1. W₃MoTe₈ (Pmm2, No. 25), (010)-plane biaxial strain: +3%: PBE calculated smallest direct gap 0.763 eV
2. alpha-quartz SiO2 (P3121): PBE volume 13 Å³ per atom [lab value: volume 12.58 Å³/atom (diffraction)]
3. AgCuCoSn (Pmm2, No. 25), shear strain of +3% between the [010] and [100] directions: PBEsol calculated band gap 0.0 eV
4. In₄N₃F₃ (C2, No. 5): PBEsol mean distance from the In site to its first shell of neighbours 2.226 Å